Simulation summary

## VO₂ (Pmn2₁)
r2SCAN+U results
theoretical density: 4.65 g/cm3
observed: VO2 (P21/c): density 4.65 g/cm³

## α-Bi₂O₃ (P2₁/c)
r2SCAN, at 300 K with vibrations results
mean atomic volume at T = 300 K (r²SCAN, lattice vibrations included): 16.84 Å^3/atom
observed: volume 16.51 Å³/atom (diffraction)

## InVO₃ (C2)
r2SCAN+U results
net magnetization: 0.0 μ_B/atom

## Zr₂GeN₄ (Pmma)
PET-MAD, harmonic, on a structure that the potential relaxed and DFT didn't results
minimum optical mode frequency at Γ from a machine-learning force field (MLFF, imaginary modes negative): 92 cm⁻¹
MLIP highest zone-center phonon frequency without the non-analytical correction: 793 cm⁻¹
MLIP-predicted frequency of the softest cell-doubling mode (negative for an unstable mode): 34 cm⁻¹
wavenumber of the largest imaginary mode from a machine-learned force field (written as negative, 0 if absent): 0 cm⁻¹
maximum phonon frequency (machine-learning potential): 807 cm⁻¹
MLIP-predicted mean phonon wavenumber: 397 cm⁻¹